When Rb2NaP (space group P63/mmc, #194) is calculated with AFQMC on cohesion (against r2SCAN+rVV10), the AFQMC correction to the cohesive energy is -0.11 eV atom⁻¹.

When Mn3OF5 (space group C2/m, #12) is calculated with PBEsol+DMFT at 600 K, paramagnetic, the largest equal-time local moment ⟨m_z²⟩^(1/2) from dynamical mean-field theory (DMFT) is 4.93 Bohr magnetons, the max. long-lived local moment mz (DMFT, PM phase) is 4.93 Bohr magnetons and the computed energy gap of the paramagnetic state from dynamical mean-field theory is 3.11 eV.

We ran DFT-r2SCAN on Tl2LaBr5 (space group Pnma, #62) and found that its shear elastic modulus is 9 GPa and its elastic modulus (E) is 24 GPa.

We ran diffusion Monte Carlo on cohesion (with LDA's fixed nodes) on Ba4SbAsO (space group I4mm, #107) and found that its atomisation energy per atom calculated with diffusion QMC is 3.97 eV atom⁻¹.

We ran DFT-r2SCAN on the δ-AuSn (10-10) surface and found that its surface energy γ is 0.63 J/m2.

We ran diffusion Monte Carlo on cohesion (with LDA's fixed nodes, against r2SCAN+rVV10) on Al2CS (space group I-42d) and found that its ΔE_coh (DMC − DFT) is -0.14 eV atom⁻¹.

We ran DFT-r2SCAN on L12 VPt3 and found that its magnetic moment is 0.34 μ_B/atom. Measurements on it find a saturation moment per atom of 0.025 μB (4.2 K, high-field magnetization to 150 kOe).

We ran DFT-r2SCAN on the Co2MnSi (010) surface (space group Imm2, #44) and found that its electron work function is 4.55 eV.

When A15 V3Pd is calculated with DFT-PBEsol, the volumetric mass density is 8.03 g/cm3, the decomposition energy ΔEd (compound minus competing phases) is 5 meV/atom and the total density of states (TDOS) at EF is 1.83 per eV per atom.

When the Fe2Cd (210) surface (space group Fd-3m, #227) is calculated with DFT-r2SCAN, the surface energy γ is 1.58 J/m2.

When SrAlSiN3 (space group P21, #4) is calculated with diffusion Monte Carlo on cohesion (with LDA's fixed nodes, against r2SCAN+rVV10), the ΔE_coh (DMC − DFT) is -0.16 eV atom⁻¹.

When the (21-30) surface of Zr5Sn3B (space group P63/mcm) is calculated with r2SCAN+rVV10, the surface energy γ is 1.79 J/m2.

We ran DFT-r2SCAN on the NaC6H3O4N2·2H2O (010) surface (space group P-1, #2) and found that its VBM depth below vacuum is 6.61 eV.

We ran DFT-r2SCAN on Y3Rh (space group Pnma) and found that its cell volume per atom is 27.3 Å³ per atom.

We ran DFT-r2SCAN on Y3Ni6Al2 (space group Im-3m) and found that its magnetic moment is 0.00 μ_B/atom.

When cesium metaborate (CsBO2) (space group R-3c, #167) is calculated with DFT-HSE06, the computed energy band gap is 5.51 eV.

When FeB-type hafnium monosilicide is calculated with DFT-PBEsol, the bulk modulus K is 160 GPa.

When K2AsS3 (space group C2/m) is calculated with derived from r2SCAN and from the RPA on formation and cohesion (on r2SCAN's orbitals), the negative of the RPA formation enthalpy per unit volume is 4.97 kJ/cm³.

We ran r2SCAN+rVV10 on CaMnC (space group P4/nmm) and found that its cell volume per atom is 16.2 Å³ per atom.

We ran DFT-r2SCAN on ScFe6Ga6 (space group Immm, #71) and found that its highest magnetic moment on any atom is 2.43 Bohr magnetons, its Js is 0.84 T, its absolute DOS spin polarization at EF is 53 % and its E(lowest non-FM order) − E(FM) is 7 meV per magnetic atom.

When double perovskite LiLa2RuO6 is calculated with DFT-HSE06, the computed energy band gap is 2.57 eV.

We ran the RPA on the bulk modulus (on r2SCAN's orbitals) on Zn2InGaO5 (space group P63/mmc) and found that its random phase approximation (RPA) bulk modulus B is 172.9 GPa.

When Ba2AsCl (space group R-3m, #166) is calculated with r2SCAN+rVV10, the bulk modulus K is 30 GPa.

When the (120) surface of Zr4Zn2O (space group Pbam) is calculated with DFT-r2SCAN, the surface energy γ is 0.99 J/m2.